Q: What does r2SCAN+rVV10 give for a neutral selenium-on-tellurium antisite defect (Se_{Te}) in In2Ga2Se3Te (P1, #1) (biaxially strained by +1% in the (100) plane (ordered-cell indices), supercell of 32 atoms)?
A: The calculated maximum bandgap in the neighbourhood of the Fermi energy is 0.554 eV and the calculated energy gap between occupied and unoccupied states is 0.554 eV.

Q: What does DFT-LDA give for a (110)-oriented surface of AlTaO4 (C2/m, #12) (10.9-Å-thick slab)?
A: The ionization potential (IP) is 7.29 eV.

Q: What does PET-OMAD-S (machine-learned potential) give for InGa5P3As3 (Cm, #8)?
A: The formation energy is -0.31 eV/atom.

Task: estimate the r²SCAN result for Ta5W3 (Im-3m, #229).
Answer: calculated electronic band gap 0.00 eV

Task: estimate the DFT-LDA result for a neutral aluminum-site vacancy (V_{Al}) (4-fold site) in Al4GeO8 (C2/m, #12) (supercell of 26 atoms).
Answer: M_tot per cell 3 μ_B and largest single-site spin moment (m_max) 0.564 μ_B

Task: estimate the r2SCAN+rVV10 result for a sheet of WMoSeTe3 (P21/m) (1 layer).
Answer: mean NN distance 2.628 Å, thickness d from the bottommost to the topmost atom 3.678 Å, cell length a 3.486 Å and length of lattice vector b 6.026 Å

Q: What does GGA-PBE give for a (010)-oriented surface of TaW (Cmmm, #65) (6.9-Å-thick slab)?
A: The specific surface energy is 2.82 J/m2.

Measurements on BP (F-43m) find a smallest direct gap of 4.25 eV (film, photo- and electroreflectance).
Task: estimate the WC result for a (110)-oriented surface of zincblende BP (9.6-Å-thick slab).
Answer: calculated lowest direct bandgap 1.480 eV

Q: What does GGA-PBEsol give for arsenic substituting for silicon (As_{Si}) in WGeSi (I4mm, #107) (substituted fraction x = 1/9)?
A: The cell length a is 3.263 Å, the length of lattice vector c is 8.057 Å, the average nearest-neighbor distance at the 10-coordinate dopant site is 2.693 Å and the per-atom volume change ΔV/V_0 is 0.899 %.

In the lab, Si (Fd-3m) shows a volume of 20.02 Å³/atom (298 K, diffraction).
Task: estimate the SCAN result for diamond cubic Si.
Answer: cell volume per atom 20.1 A^3/atom

Task: estimate the rev-vdW-DF2 result for CoPAs2Cl2 (C2).
Answer: cell volume per atom 21.5 A^3/atom

Q: What does SevenNet-l3i5 (machine-learned potential) give for lead substituting for antimony (Pb_{Sb}) in Ge2SbAuTe5 (P3m1, #156) (substituted fraction x = 1/4) (remark: doubtful: it includes the strain energy of another functional's geometry)?
A: The substitution energy E_sub is -0.37 eV.

Task: estimate the r²SCAN result for germanium substituting for silicon (Ge_{Si}) in Li2Si (R-3m, #166) (substituted fraction x = 1/8).
Answer: cell length a 4.344 Å, length of lattice vector c 18.47 Å, average distance from the dopant atom to the nearest neighboring atom 2.316 Å and per-atom volume change ΔV/V_0 0.379 %

Task: estimate the GGA-PBE result for an isolated sheet of Ge4H (bromine replacing the outermost hydrogen).
Answer: ionization potential (IP) 5.41 eV

Q: What does GGA-PBE give for ZrNiSi2 (Pmn2_1, #31) (remark: doubtful: it includes the strain energy of another functional's geometry)?
A: The formation energy is -0.64 eV/atom.

Q: What does LAK give for TaAsP (Cm, #8)?
A: The density of states N(E) averaged over approximately E_F ± 0.4 eV is 0.086 states/eV per atom.

In the lab, CdIn2Se4 (I-4) shows a band gap of 1.3 eV (β, indirect, absorption edge).
Q: What does GGA-PBE give for defect chalcopyrite CdIn2Se4 (I-4)?
A: The calculated electronic band gap is 0.96 eV.

Q: What does PBE+D3(BJ) give for an isolated sheet of ordered FeSe0.25Te0.75 (Amm2, #38) (1L nanosheet)?
A: The cleaving energy is 0.57 J/m2.

Task: estimate the r2SCAN+rVV10 result for gamma-HMnO2 (P2_1/c, #14).
Answer: calculated maximum bandgap in the neighbourhood of the Fermi energy 1.367 eV and calculated energy gap between occupied and unoccupied states 1.367 eV

Q: What does GGA-PBE give for NbVO5 (Pmc2_1, #26)?
A: The mean high-frequency relative permittivity is 5.359 and the direction-averaged n(0) is 2.315.

Task: estimate the PBE0@PBE result for Li2TaNbO6 (R3, #146).
Answer: calculated electronic band gap 6.78 eV

Q: What does PET-MAD-S 1.6 (machine-learned potential) give for a (100)-oriented surface of Si2C (Imm2, #44) (8.1-Å-thick slab)?
A: The specific surface energy is 1.81 J/m2.

Task: estimate the r²SCAN result for Ba2TiZrO6 (P4/mmm, #123) (remark: doubtful).
Answer: effective mass of electrons 0.77 m_e

Task: estimate the HSE06@PBE result for an isolated sheet of PbSnBr4 (C2/m, #12) (1L nanosheet).
Answer: calculated lowest direct bandgap 3.487 eV

Q: What does PBE0@PBE give for carbon substituting for nitrogen (C_{N}) (site 6 of 8) in Sn2GeSi3N8 (Pm, #6) (12.5% C substitution) (remark: doubtful)?
A: The calculated maximum bandgap in the neighbourhood of the Fermi energy is 2.146 eV.

Q: What does PBE+D3(BJ) give for a sheet of Hf2SSe3 (P-3m1) (1 layer)?
A: The E_vac − E_CBM is 5.04 eV.

Q: What does GGA-PBE give for NaCl-type ScSb?
A: The density of states N(E) averaged over approximately E_F ± 0.2 eV is 0.180 states/eV per atom and the mean carrier speed at the Fermi energy is 6.593 10⁵ m/s.

Task: estimate the GGA-PBEsol result for B2 LiHg.
Answer: density of states N(E) averaged over approximately E_F ± 0.4 eV 0.313 states/eV per atom

Q: What does GGA-PBEsol give for carbon substituting for nitrogen (C_{N}) (site 2 of 8) in Sn3GeSi2N8 (Pm, #6) (6.25% C substitution) (remark: doubtful)?
A: The M_tot per cell is 0.500 μ_B and the largest single-site spin moment (m_max) is 0.210 μ_B.

Q: What does GGA-PBEsol give for the (110) surface of TaV4 (C2/m) (8.1 Å film)?
A: The density of states N(E) averaged over approximately E_F ± 0.2 eV is 1.445 states/eV per atom.

Task: estimate the GGA-PBEsol result for a neutral indium-site vacancy (V_{In}) (site 2 of 3) in YSc2In3N6 (Cm, #8) (supercell of 24 atoms) (remark: doubtful).
Answer: M_tot per cell 1.08 μ_B

Measurements on CsCl (Pm-3m) find a band gap of 8.3 eV (CsCl type, mostly low-temperature values).
Q: What does GGA-PBE give for alpha-CsCl (Pm-3m, #221)?
A: The calculated maximum bandgap in the neighbourhood of the Fermi energy is 5.359 eV and the calculated energy gap between occupied and unoccupied states is 5.359 eV.